First-principles data

## LaY₅Sc₂O₁₂ (P1)
PBEsol results
transverse speed of sound in a polycrystal: 3.490 km/s
elastic Debye temperature: 480.3 K

## LaTiO (P4/nmm)
HSE06 results
transverse speed of sound in a polycrystal: 3.146 km/s
elastic Debye temperature: 398.0 K

## RbNa₂AgS₂ (Pnnm)
PBEsol results
transverse speed of sound in a polycrystal: 1.612 km/s
elastic Debye temperature: 177.0 K

## Y₃ScPt₄Sb₄ (P-43m)
LDA results
transverse speed of sound in a polycrystal: 2.395 km/s
elastic Debye temperature: 284.0 K

## Ta4Cr3RuN4 (I4mm)
PET-OMat-S (machine-learned potential) results
transverse speed of sound in a polycrystal: 3.310 km/s
elastic Debye temperature: 488.1 K

## L12 TiAl3 (Pm-3m)
PBEsol results
transverse speed of sound in a polycrystal: 4.633 km/s
elastic Debye temperature: 613.9 K
measured: TiAl3 (I4/mmm): Debye temperature = 681 K (single crystal, 295 K, from elastic constants, ultrasonic velocities)

## Al4P2AsSb (I-4)
PBEsol results
transverse speed of sound in a polycrystal: 3.434 km/s
elastic Debye temperature: 400.2 K

## ScCuSnS₃ (Ama2)
PBEsol results
transverse speed of sound in a polycrystal: 2.140 km/s
elastic Debye temperature: 267.9 K

## TiSnGe₂O₈ (Imm2)
PBEsol results
transverse speed of sound in a polycrystal: 4.258 km/s
elastic Debye temperature: 648.4 K

## Sr₂Mg₄Pt₂SnPb (Amm2)
PET-MAD-S 1.6 (machine-learned potential) results
transverse speed of sound in a polycrystal: 1.764 km/s
elastic Debye temperature: 201.5 K

## Ba2TiOS3 (Immm)
PBEsol results
transverse speed of sound in a polycrystal: 2.759 km/s
elastic Debye temperature: 328.2 K

## Sr₂LaYAg₂Se₆ (Cm)
r²SCAN results
transverse speed of sound in a polycrystal: 2.109 km/s
elastic Debye temperature: 233.0 K

## BaY2O3 (C2/m)
r²SCAN results
transverse speed of sound in a polycrystal: 3.371 km/s
elastic Debye temperature: 440.5 K

## CsRbGeF₄Br₂ (I-4m2)
SevenNet-0 (machine-learned potential) results
transverse speed of sound in a polycrystal: 0.783 km/s
elastic Debye temperature: 87.28 K

## Mg₂BeTe₃ (Cc)
PBEsol results
transverse speed of sound in a polycrystal: 2.023 km/s
elastic Debye temperature: 219.4 K

## Pb2Si3Ge3 (Cm)
PET-OMAD-S (machine-learned potential) results
transverse speed of sound in a polycrystal: 2.103 km/s
elastic Debye temperature: 237.7 K